PBEsol run on Sc8C5H3 [P-4m2] finished: ρ = 3.56 g/cc, ΔE vs. competing phases = 46 meV/atom, total DOS at the Fermi energy = 0.43 per eV per atom
r2SCAN+rVV10 run on AgCs2S3TaTe [Cc] finished: volume = 34.2 A^3/atom
PBEsol run on N14Re7Zr2 [C222_1] finished: E_form = -0.51 eV atom⁻¹
r2SCAN run on CaF2NRbSr [P3m1] finished: E_form = -2.37 eV atom⁻¹
r2SCAN run on potassium aluminate [Pna2_1] finished: volume = 14.5 A^3/atom; vs measured: KAlO2 (Pbca): volume = 14.35 Å³/atom (diffraction)
r2SCAN run on (110)-oriented AlNbRu2 surface [Fm-3m] finished: γ_surf = 2.79 J m⁻²
r2SCAN+U run on VAs2O5 [C2/c] finished: volume = 14.3 A^3/atom
HSE06 run on zinc germanate [R-3] finished: calculated lowest direct bandgap = 4.05 eV, bandgap calculated with spin–orbit coupling (SOC) = 4.04 eV, ρ = 4.72 g/cc, ΔE vs. competing phases = -47 meV/atom; vs measured: band gap = 4.68 eV, band gap = 4.6 eV (willemite), density = 4.823 g/cm³ (R-3)
r2SCAN+rVV10 run on Al2Te5Zn2 [C2] finished: volume = 30.0 A^3/atom
r2SCAN+rVV10 run on Ba8PPt3 [R-3m] finished: net magnetization = 0.00 μ_B/atom
r2SCAN run on InGaF4 [Pnma] finished: ρ = 5.00 g/cc, ΔE vs. competing phases = -7 meV/atom, cohesive energy per atom = 3.99 eV atom⁻¹
r2SCAN+U run on Ca14H2O39Ti13 [Pm] finished: shear elastic modulus = 85 GPa, modulus of elasticity = 216 GPa
r2SCAN run on orthorhombic Y2Mo3O12 [Pbcn] finished: bulk modulus B = 31 GPa
an estimate of Ce³⁺'s light (r2SCAN+U ΔSCF and a learned potential's force constants, scaled to measurement) run on GdHfMgO6Rb3 [C2] finished: estimated Ce³⁺ 5d–4f photoluminescence (PL) energy = 1.75 eV
r2SCAN run on In4Sb2S9 [P-3c1] finished: net magnetization = 0.00 μ_B/atom
r2SCAN+rVV10 run on CdI2-type germanium diiodide [P-3m1] finished: E_form = -0.31 eV atom⁻¹; vs measured: formation enthalpy = -92 kJ/mol (298 K)